compound & symmetry & case & functional & remark & result & measured \\
\hline
Ni$_2$CoSi$_6$ & I4/mmm & - & LDA & - & lattice parameter a 3.760 Å; cell length c 15.96 Å; ρ 5.077 g/cc; average nearest-neighbor distance 2.290 Å & - \\
GeC & P3m1 & - & GFN1-xTB (tight binding) & - & hole effective mass m$_h$* harmonically averaged over directions 0.503 m_e & - \\
LaB$_6$ & Pm$\bar{3}$m & at 8 gigapascals & MACE-MPA-0 (machine-learned potential) & - & lowest zone-center optical phonon frequency (negative if imaginary) 181.1 cm^-1 & - \\
Ni$_{12}$Er$_2$As$_7$ & P$\bar{6}$ & - & PBE & - & ΔH$_f$ -0.53 eV atom⁻¹ & - \\
NiCoFeMn & P2/m & -1.5% equibiaxial strain in (001) & PBE & - & maximum distance from Mn to its first-shell neighbors 2.502 Å; strain perpendicular to the (001) plane 0.349 % & - \\
SnHfSe$_4$ & Cmmm & - & PBEsol & - & ΔH$_f$ -0.66 eV atom⁻¹ & - \\
Si$_5$Ge$_4$Sn & R3m & at 1 gigapascals & GFN1-xTB (tight binding) & doubtful: the gap is so narrow that the bands may be crossed or inverted & calculated direct gap E$_g$,dir 0.393 eV & - \\
SnSi2O6 & C222 & - & HSE06@PBE & - & calculated electronic band gap 4.99 eV & - \\
B2 InTe & - & - & PET-OMat-S (machine-learned potential) & - & bulk elastic modulus 35 GPa & bulk modulus 90.2 GPa (8-coordinate, high-pressure phase) \\
Nb$_2$TiN$_3$ & I4/mmm & +2% uniaxial strain parallel to [110] & r2SCAN & - & calculated electronic band gap 0.00 eV & - \\
zinc-blende CuBr & - & - & revTPSS & - & average electron effective mass 0.15 m_e & electron mass 0.28 m_e (from emission band temperature shift, exciton-electron collision emission) \\
GeZrO$_3$ & Pm$\bar{3}$m & - & PBEsol & - & ρ 5.138 g/cc; average nearest-neighbor distance 2.215 Å; lattice parameter a 4.091 Å; mean distance between the zirconium site and the 6 closest atoms 2.045 Å & - \\
PdAgAu$_2$ & P$\bar{6}$m2 & - & SevenNet-l3i5 (machine-learned potential) & - & bulk elastic modulus 145 GPa & - \\
Ga$_2$O$_3$ & Pna2$_1$ & in the unit cell of Al$_2$O$_3$ & r2SCAN & doubtful & hole effective mass m$_h$* harmonically averaged over directions 1.968 m_e & - \\
PtHfSe$_4$ & P$\bar{3}$m1 & - & PBE+D3(BJ) & - & ΔH$_f$ -0.84 eV atom⁻¹ & - \\
SbVCl$_4$I$_4$ & Pmmm & applied [100]–[001] shear of +1.5% & PBE+D3(BJ) & - & density of states within about 0.2 eV of the Fermi energy 0.386 states/eV per atom; spin polarisation near the Fermi level 34.41 %; largest local magnetic moment (spin contribution) 1.046 μB; strain energy per atom 0.247 meV/atom; shear stress 0.175 GPa & - \\
WMo & Cmmm & +0.5% uniaxial strain along [001] & PBEsol & - & density of states within about 0.2 eV of the Fermi energy 0.527 states/eV per atom; ⟨v$_F$⟩ 8.002 10⁵ m/s; strain energy per atom 0.344 meV/atom; uniaxial normal stress (compression negative) 1.649 GPa & - \\
Ru2Cl3Br3 & Pm & +0.5% biaxial strain in the (001) plane & PBE+D3(BJ) & - & calculated electronic band gap 0.00 eV & - \\
AlInSc$_2$O$_6$ & R3 & - & r2SCAN+D3(BJ)-ATM & - & average electron effective mass 0.51 m_e & - \\
InAlNSb & P3m1 & +2% uniaxial strain along [0001] & PBEsol & - & density of states within about 0.2 eV of the Fermi energy 0.247 states/eV per atom & - \\
wurtzite CdS & P63mc & - & PBE+D3 & - & G$_{VRH}$ 14.69 GPa; aggregate Young's modulus Y (VRH) 40.66 GPa; second-order elastic constant C$_{11}$ 80.80 GPa; second-order elastic constant C$_{12}$ 52.21 GPa; second-order elastic constant C$_{13}$ 43.74 GPa & shear modulus 15 GPa (hexagonal, polycrystal, 293 K), Young's modulus 42 GPa (hexagonal, polycrystal, 293 K), C11 86.5 GPa, C12 54 GPa (greenockite, single crystal, 298 K), C13 51 GPa \\
half-Heusler TiNiSn & F-43m & +2.25% biaxial strain in the (001) plane, other dimensions held & GW (G0W0 from PBE) & - & calculated electronic band gap 0.61 eV & - \\
L11 PdPt & - & - & PBE & - & ρ 16.24 g/cc; average nearest-neighbor distance 2.789 Å; lattice parameter a 2.789 Å; cell length c 13.72 Å; mean distance between the platinum site and the 12 closest atoms 2.793 Å & - \\
vacancy-ordered double perovskite SnRb$_2$Cl$_6$ & - & +3% uniaxial strain parallel to [110] & r2SCAN & - & average ε$_∞$ 2.709; polarization-averaged long-wavelength refractive index 1.646 & unstrained SnRb2Cl6 (Fm-3m): refractive index 1.665 (powder, at 589 nm, grain immersion in white light) \\
Ti$_2$SnBaO$_6$ & Amm2 & - & PBE & - & calculated electronic band gap 1.71 eV & - \\
ZnCd$_4$Te$_5$ & Imm2 & (001) biaxial strain, ε$_∥$ = -3%, ε$_⊥$ = 0 & r2SCAN & - & average nearest-neighbor distance 2.710 Å; minimum first-shell distance around Te 2.603 Å; maximum distance from Te to its first-shell neighbors 2.789 Å & - \\
GeSi$_2$C$_2$Sn & P3m1 & - & rev-vdW-DF2 & - & ΔH$_f$ 0.07 eV atom⁻¹ & - \\
Al$_2$AsSb & R3m & - & r2SCAN & without LO-TO splitting & highest phonon wavenumber at q = 0 (without LO–TO splitting) 364 cm^-1 & - \\
LaSc$_3$B & Pm$\bar{3}$m & - & WC & - & V/N 22.2 Å3/atom & - \\
NiPtGeSi & Pmn2$_1$ & - & PET-OMat-S (machine-learned potential) & - & ΔH$_f$ -0.46 eV atom⁻¹ & - \\
cubic perovskite SnPbO$_3$ & Pm$\bar{3}$m & - & LDA (VWN) & - & average electron effective mass 0.24 m_e & - \\
PtAg & P$\bar{6}$m2 & - & EAM (force field) & - & V/N 15.5 Å3/atom & - \\